Simulation summary

When Ti6BSi2 (P-62m) is measured, the volume is 14.86 Å³/atom (diffraction). PBEsol gives Ti₆BSi₂ (P6̄2m) an atomic volume of 14.3 Å3/atom.

Stillinger-Weber (force field) gives CdZn₅TeS₂Se₃ (Cm) an atomic volume of 23.6 Å3/atom.

Experimentally, WP2 (C2/m) has a volume of 14.60 Å³/atom (diffraction). PET-OMAD-S (machine-learned potential) gives monoclinic WP₂ an atomic volume of 14.5 Å3/atom.

optB88-vdW predicts that Zn₃CdS₃Se (Cm) has an atomic volume of 22.6 Å3/atom.

PBEsol predicts that BiSb (R3m) has an atomic volume of 32.4 Å3/atom.

PBEsol gives EuPd₂Si₂ (I4/mmm) an atomic volume of 17.2 Å3/atom.

r²SCAN predicts that NiRu₃GeSi (Pmn2₁) has an atomic volume of 12.9 Å3/atom.

PBE+D3(BJ) gives In₆Te₂Se₃S (Cm) an atomic volume of 30.6 Å3/atom.

Measurements on FeAl (Pm-3m) find a volume of 12.32 Å³/atom (diffraction). PET-OMat-S (machine-learned potential) predicts that FeAl (Pm-3m) has an atomic volume of 11.9 Å3/atom.

PBE predicts that TiNbO₄ (P4̄2₁m) has an atomic volume of 11.4 Å3/atom.

PBEsol gives Cs₄SnTe₂S₂ (Cmm2) an atomic volume of 42.9 Å3/atom.

Experimentally, AlF3 (R-3c) has a volume of 10.90 Å³/atom (diffraction). PBEsol predicts that AlF₃ (R3̄m) has an atomic volume of 11.7 Å3/atom.

PBEsol+U predicts that Sr₄HfTiZr₂O₁₂ (P4/m) has an atomic volume of 13.3 Å3/atom.

As measured, Pd (Fm-3m) has a volume of 14.75 Å³/atom (diffraction). PBEsol predicts that fcc Pd has an atomic volume of 14.6 Å3/atom.

When SiO2 (P3221) is measured, the volume is 12.57 Å³/atom (diffraction). rigid-ion Morse (force field) gives alpha-quartz SiO₂ (P3₂21) an atomic volume of 12.7 Å3/atom.

PET-MAD-S 1.6 (machine-learned potential) predicts that ZrTiGeSi₃ (C2) has an atomic volume of 15.8 Å3/atom.

PBEsol gives CoNiSi4 (C2/m) an atomic volume of 12.6 Å3/atom.

SevenNet-0+D3(BJ) (machine-learned potential) gives Al2AsSb (P3m1) an atomic volume of 25.7 Å3/atom.

PET-MAD-S 1.6 (machine-learned potential) predicts that In2Ga3P5 (Cm) has an atomic volume of 22.3 Å3/atom.

LDA predicts that Ge3Si (Cm) has an atomic volume of 21.5 Å3/atom.

When Na3SbS4 (P-421c) is measured, the volume is 23.39 Å³/atom (diffraction). PET-OMAD-S+D3(BJ) (machine-learned potential) predicts that Na₃SbS₄ (I4̄3m) has an atomic volume of 20.9 Å3/atom.

PET-OMat-S+D3(BJ) (machine-learned potential) predicts that NaLiCoAlO₄ (Cm) has an atomic volume of 8.7 Å3/atom.

MACE-MPA-0 (machine-learned potential) predicts that HfZrTiGeO₈ (P222) has an atomic volume of 10.7 Å3/atom.

When Ce (P63/mmc) is measured, the volume is 34.38 Å³/atom (diffraction). PBEsol gives Ce (Fm3̄m) an atomic volume of 23.8 Å3/atom.